Computed values

AsSbSeTe₂ [R3m], free-standing 2D crystal, 3-layer-thick film; LDA; electron affinity 4.6 eV
Sb₂S₃ [R3̄m], free-standing 2D crystal, 3-layer-thick film; HSEsol; electron affinity 5.1 eV
Hf₂ZrS₆ [P3̄1m], free-standing 2D crystal, 2-layer-thick film; PBE; electron affinity 5.3 eV
B3 AlAs, (110)-oriented surface, 4.1-Å-thick slab; PBEsol; electron affinity 3.8 eV; vs lab value: AlAs (zincblende, F-43m): electron affinity = 3.5 eV (298 K)
MoSeTe [P6₃mc], free-standing 2D crystal, 2-layer-thick film; r2SCAN (remark: doubtful); electron affinity 3.4 eV
In4TeSeS2 [Pm], sheet, 1 layer; HSE06@PBE (remark: doubtful); electron affinity 4.4 eV
InGa₄As₅ [Imm2], (100)-oriented surface, 8.3-Å-thick slab; WC; electron affinity 3.9 eV
WMo2S3Se3, sheet; LDA (remark: doubtful); electron affinity 4.2 eV
K2TiF6 [P-3m1], (10-10) surface, 10.1 Å film; PBE; electron affinity 2.6 eV
Al2CTe [R3m], (11-20) surface, 7.2 Å film; PBEsol; electron affinity 3.9 eV
Hf₃ZrS₈ [P3̄m1], free-standing 2D crystal, 1L nanosheet; revPBE; electron affinity 5.1 eV
Ga₂AlAs₂Sb [Pmn2₁], (100)-oriented surface, 4.1-Å-thick slab; PBEsol; electron affinity 3.8 eV
Ga₂AlN₃ [P3m1], (112̄0)-oriented surface, 6.3-Å-thick slab; PBEsol; electron affinity 3.9 eV
Ga₂TeSe, free-standing 2D crystal; LDA (remark: doubtful); electron affinity 4.2 eV
WMoS₄ [Pmmn], free-standing 2D crystal, 1L nanosheet; HSE06@PBE; electron affinity 3.6 eV
MgCdCl4, neutral Cd vacancy in a sheet, 24-atom cell; revPBE+D3; electron affinity 5.9 eV
HfTiO₄ [P2₁2₁2], (010)-oriented surface, 10.2-Å-thick slab; revPBE; electron affinity 3.5 eV
Sn₂PbSeTe₂ [P3m1], (112̄0)-oriented surface, 6.6-Å-thick slab; PBE; electron affinity 3.8 eV
anatase TiO₂ [I4₁/amd], (110)-oriented surface, 4.0-Å-thick slab; RPBE; electron affinity 3.9 eV; vs lab value: TiO2 (anatase, I41/amd): electron affinity = 3.9 eV
beta-CsCrCl₃, (100)-oriented surface, 18.6-Å-thick slab; PBEsol (remark: not the ground state); electron affinity 2.9 eV
rutile GeO₂ [P4₂/mnm], (001)-oriented surface, 7.3-Å-thick slab; MS2; electron affinity 6.6 eV
Ga6Te3SeS2, sheet; HSE06 (remark: doubtful); electron affinity 3.5 eV
Ge3Si [R3m], (11-20) surface, 11.8 Å film, hydrogen-capped; HSE06@PBE; electron affinity 3.2 eV
WSSe [R3m], sheet, 2 layers; HSE06@PBE (remark: doubtful); electron affinity 3.0 eV
Sn₂GeSi [R3m], (112̄0)-oriented surface, H-terminated 6.5 Å slab; PBEsol; electron affinity 3.6 eV
vacancy-ordered double perovskite Rb2TiCl6 [Fm-3m], (111) surface, 17.7 Å film; WC; electron affinity 4.4 eV
CuInSe₂ [R3m], (112̄0)-oriented surface, 6.1-Å-thick slab; PBEsol; electron affinity 4.6 eV; vs lab value: CuInSe2 (I-42d): electron affinity = 4.58 eV
KNbS₂ [P6₃/mmc], (112̄0)-oriented surface, 6.8-Å-thick slab; PBEsol; electron affinity 2.4 eV
InSb2Se4Br [C2/m], sheet, 1 layer; LDA; electron affinity 4.7 eV
hexagonal ZnTe [P6₃mc], (112̄0)-oriented surface, 6.4-Å-thick slab; PBEsol; electron affinity 3.6 eV; vs lab value: ZnTe (F-43m): electron affinity = 3.53 eV
zircon (ZrSiO₄), (110)-oriented surface, 4.6-Å-thick slab; HSE06@PBE; electron affinity 3.0 eV
PbCdSSe [P3m1], (112̄0)-oriented surface, 6.1-Å-thick slab; PBE; electron affinity 3.7 eV